Simulation summary

Crystal & Symmetry & Case & Method & Remark & Result & observed \\
\hline
In3Ga5As8 & Fmm2 & Ge substituting for As (next to 4 Ga), 1 in 16 & LDA & doubtful: it includes the strain energy of another functional's geometry & substitution energy 1.1 eV & - \\
CsPdBr3 & C2/c & - & r2SCAN & - & calculated smallest direct gap 1.186 eV & - \\
CaGeO3 wollastonite & P-1 & Mn substituting for Ge (site 2 of 3), 1 in 6 & WC & doubtful: it includes the strain energy of another functional's geometry & substitution energy 1.2 eV & - \\
AuAgF$_{6}$ & #149 & oxygen dopant on a fluorine site, 1 in 18 & r2SCAN+D3(BJ) & - & net spin moment of the cell 1 μB; largest spin moment on one atom 0.525 μB & - \\
NaCuZrTe$_{3}$ & #62 & - & PBEsol & - & volume 26 Å³ per atom & - \\
Zr$_{3}$VO & #63 & - & PBEsol & - & density of states within about 0.4 eV of the Fermi level 0.999 states/eV per atom; spin polarisation near the Fermi level -5.08 %; largest spin moment on one atom 1.148 μB & - \\
BaCaAu2 & Fm-3m & (110) surface, 10.7 Å film & LDA & - & surface energy 0.7 J/m² & - \\
ordered MgSe$_{0.2}$Te$_{0.8}$ & #119 & - & WC & - & calculated band gap 2.3 eV & - \\
BaCrS$_{3}$ & #194 & (10$\bar{1}$0) surface plane, 5.7 Å film & HSE06 & doubtful: it includes the strain energy of another functional's geometry & surface energy 0.2 J/m² & - \\
InRhO$_{3}$ perovskite & - & (001) surface plane, 5.3 Å film & HSE06 & - & surface energy 1.6 J/m² & - \\
Li$_{2}$HOCl & #99 & - & LDA & - & mean electron effective mass 0.49 electron masses & - \\
In$_{2}$GaAl$_{3}$As$_{6}$ & #156 & tin dopant on an indium site (site 2 of 2), 1 in 8 & PET-OMat-S+D3(BJ) (machine-learned potential) & - & substitution energy 0.4 eV & - \\
LuWO$_{4}$Cl & #2 & neutral lutetium self-interstitial, 28-atom cell & PBEsol & - & largest shift of a host atom 0.380 Å & - \\
Zr$_{2}$TiSnS$_{8}$ & #10 & arsenic dopant on a sulfur site (site 2 of 4), 1 in 16 & PET-OMAD-S (machine-learned potential) & doubtful: it includes the strain energy of another functional's geometry & substitution energy 2.6 eV & - \\
LaTaO$_{4}$ & #36 & - & optB88-vdW & - & calculated widest gap near the Fermi level 3.406 eV; calculated gap between filled and empty levels 3.406 eV & - \\
AgAlO2 & P63/mmc & - & HSE06 & - & calculated widest gap near the Fermi level 2.903 eV; calculated gap between filled and empty levels 2.903 eV & AgAlO2 (Pna21): band gap = 2.8 eV (powder) \\
USbTe & #129 & molybdenum dopant on a uranium site, 1 in 8 & r2SCAN & - & density of states within about 0.4 eV of the Fermi level 0.780 states/eV per atom; spin polarisation near the Fermi level 74.35 %; net spin moment of the cell 20.91 μB; largest spin moment on one atom 2.614 μB & - \\
Ir2O2F3 & - & (001) film, about 11 Å thick (on the ordered crystal's own axes), with Br for the outermost F & PBEsol & - & spin polarisation near the Fermi level 5.77 % & - \\
Cs$_{2}$BiF$_{6}$ & #225 & (111) surface plane, 5.4 Å film & LDA & doubtful: the average over energy may be far from the value at the Fermi level itself, and can even change the other way & density of states within about 0.2 eV of the Fermi level 0.547 states/eV per atom & - \\
TiSi$_{3}$C$_{4}$ & #156 & vanadium dopant on a titanium site (site 1 of 2), 12.5% V & r2SCAN & - & net spin moment of the cell 1 μB; largest spin moment on one atom 0.315 μB & - \\
CuC4N2H4Cl2 & C2/m & sheet, 1 layer & PBEsol+SOC & - & electron affinity 4.9 eV & - \\
RbSbS$_{2}$ & #2 & - & PET-OMat-S (machine-learned potential) & - & formation energy -0.7 eV per atom & - \\
Ba$_{2}$Y$_{2}$Bi$_{2}$S & #139 & - & r2SCAN+SOC & - & density of states within about 0.2 eV of the Fermi level 0.981 states/eV per atom & - \\
Ca$_{3}$NiAl$_{3}$Si$_{2}$ & #189 & (10$\bar{1}$0) surface plane, 11.8 Å film & BLYP & - & work function 2.1 eV & - \\